Bi(IO3)(SO4) (P21/c) / r²SCAN+rVV10 / crystallographic density Dx: 5.74 g/cm3 / E_hull (compound itself excluded from the hull): 31 meV atom⁻¹ / atomization energy per atom: 3.81 eV atom⁻¹
SnWO4 (P-1) / HSE06 / calculated band-gap energy: 3.33 eV [measured: SnWO4 (β, cubic, P213): band gap = 2.6 eV]
Ti8C4Bi (C2/m) / r2SCAN / magnetic moment per atom: 0.00 μ_B/atom
Os2IrAl4 (I4/mmm) / r2SCAN / formation energy: -0.71 eV atom⁻¹
Sc3Zr2N4 (R-3m) / r2SCAN / crystallographic density Dx: 5.23 g/cm3 / E_hull (compound itself excluded from the hull): 61 meV atom⁻¹ / atomization energy per atom: 6.60 eV atom⁻¹ / total DOS at the Fermi energy: 0.32 per eV per atom
HfZrSi (Fmmm), spin-orbit: if heavy / the Boltzmann equation for a metal (r²SCAN, scaled by Ziman's formula, with PBEsol's spin-orbit correction) / Ziman resistivity ρe-ph at T = 77 K (r²SCAN plus SOC correction, if any): 3.20 μΩ·cm
CaSe2 (Pa-3) / r2SCAN / shear modulus G: 15 GPa / modulus of elasticity in tension: 40 GPa
Zn2SiSe4 (I-4), (100) facet / r²SCAN+rVV10 / surface formation energy: 0.59 J/m2
LiNiAsO4 (P2/c) / r²SCAN+U / magnetic moment per atom: 0.00 μ_B/atom
W5Ir2B14 (P21/m) / r2SCAN / attenuation length at a wavelength of 30.4 nm from time-dependent DFT: 21.0 nm / attenuation length at a wavelength of 58.4 nm from time-dependent DFT: 5.7 nm / R(30.4 nm) from TDDFT: 0.80 % / R(58.4 nm) from TDDFT: 46.2 %
Zr2Sn (I4/mcm) / r2SCAN / formation energy: -0.50 eV atom⁻¹
monazite-type CaSO4 (P21/c) / r²SCAN+rVV10 / volume per atom: 11.6 Å³ per atom [measured: CaSO4 (Cmcm): volume = 12.73 Å³/atom (diffraction)]